First-principles data

r2SCAN+rVV10 gives TlInBr3 (space group P21/c) a modulus of rigidity (G) of 4 GPa and a tensile modulus of 10 GPa.
r2SCAN+rVV10 predicts that SrSn2S3 (space group Imm2) has a ρ of 4.52 g/cm^3, an energy relative to competing phases of 69 meV/atom and an E_coh of 4.11 eV per atom.
r2SCAN+rVV10 gives KAl5Sb4Te2 (space group I-4m2) a modulus of rigidity (G) of 21 GPa and a tensile modulus of 53 GPa.
derived from HSE06, and from the study of doping limits (r2SCAN+rVV10, against HSE06's band edges) gives Zn4PSeSCl (space group Pmmn) a Fermi energy range ΔEF between the two doping limits of 0.53 eV.
r²SCAN gives B11 TiAg (space group P4/nmm) a K0 of 120 GPa.
r²SCAN predicts that KTa(BO3)2 (space group R-3) has a formation energy of -2.8 eV per atom.
r²SCAN gives pyrochlore Y2Ir2O7 an atomic volume of 12 Å3/atom.
r2SCAN+D4 predicts that α-GeS has a formation energy of -0.3 eV per atom. Experimentally, it has a formation enthalpy of -69 kJ/mol (298 K).
HSE06 predicts that BaAcAgTe3 (space group Pnma) has a theoretical smallest valence-to-conduction band separation at the same k-point of 1.80 eV.
r²SCAN predicts that Zr4N5 (space group R-3m) has a ρ of 6.51 g/cm^3, an energy relative to competing phases of 88 meV/atom, an E_coh of 6.95 eV per atom and an electronic DOS g(EF) of 0.19 per eV per atom.
r2SCAN+rVV10 gives TlSbO3 (space group P6322) an atomic volume of 17 Å3/atom. Experimentally, it has a volume of 17.40 Å³/atom (diffraction).
evGW0 predicts that Zn2GeO4 (space group P4122) has a theoretical electronic band gap of 4.6 eV. Measurements on Zn2GeO4 (R-3) find a band gap of 4.4 eV (powder, diffuse reflectance).
r²SCAN gives Hf2ZnSb3 (space group P-4m2) an atomic volume of 22 Å3/atom.
HSE06 gives gurimite (Ba3V2O8) a theoretical electronic band gap of 5.4 eV. Experiment gives it a band gap of 3.8 eV (powder, diffuse reflectance).
PBEsol gives a (20-21)-oriented PtCu surface (space group P-6m2) a γ_surf of 2.0 J/m2.
r2SCAN+rVV10 gives ordered Ta5Te2.5Se6.5 (space group Cmc2_1) a ρ of 9.15 g/cm^3, an energy relative to competing phases of 20 meV/atom, an E_coh of 5.45 eV per atom and an electronic DOS g(EF) of 0.32 per eV per atom.
r²SCAN predicts that a (211)-oriented VMo2Si6 surface (space group Immm) has a work function of 4.2 eV.
r2SCAN+rVV10 gives AgCrSe2 (space group R3m) a K0 of 75 GPa. Experiment gives AgCrSe2 (R3m) a bulk modulus of 57.8 GPa (roughly, at room temperature, from ultrasonic speeds of sound).
r²SCAN predicts that KCuPtS3 (space group P6_3/mcm) has an atomic volume of 21 Å3/atom.
r2SCAN+rVV10 gives Na2ThN2 (space group P-3m1) a formation energy of -0.9 eV per atom.
r2SCAN+rVV10 predicts that the (110) surface of KNbTe2 (space group Cm) (remark: may be polar) has a γ_surf of 0.5 J/m2.
r²SCAN predicts that GaSnTaO6 (space group Pbcn) has an electron polaron level depth (E_CBM − ε_pol) of 0.53 eV and an electron self-trapping energy of 0.12 eV.
r²SCAN gives v_Cd⁰ in Cs4Cd6S9 (space group P-1) (Cd-rich regime) an E_f of 2.1 eV.
r2SCAN+rVV10 predicts that NaTaW2N4 (space group P6_3/mmc) has a ρ of 12.38 g/cm^3, an E_coh of 6.58 eV per atom and an electronic DOS g(EF) of 0.073 per eV per atom.
r²SCAN gives a (102)-oriented Pt2CuAl surface (space group P4/mmm) a work function of 5.1 eV.
r²SCAN predicts that ThCu2Zn9 (space group I41/amd) has an atomic volume of 15 Å3/atom.
r²SCAN gives WMo2C3 (space group P-62m) a modulus of rigidity (G) of 268 GPa and a tensile modulus of 649 GPa.
r2SCAN+U gives Zn11Fe6Ti6O32 (space group R3) a magnetization M of 0.0 μB per atom.
r²SCAN predicts that a (001)-oriented Sm2WC2 surface (space group P4_2/mnm) has a work function of 3.0 eV.
r²SCAN predicts that Ni20Al3B6 (space group Fm-3m) has a formation energy of -0.4 eV per atom.
HSE06 gives 4H-SiC (space group P63mc) a theoretical smallest valence-to-conduction band separation at the same k-point of 4.38 eV, a ρ of 3.24 g/cm^3 and an energy relative to competing phases of -276 meV/atom. As measured, it has a density of 3.2 g/cm³ (4-layer polytype, ceramic, sintered, mixed 4H/6H, powder with 1.69 wt% O). As measured, SiC (cubic, F-43m) has a smallest direct gap of 6.0 eV (300 K).
r2SCAN+rVV10 predicts that Sr3Cd2As2S2 (space group R-3m) has a magnetization M of 0.0 μB per atom.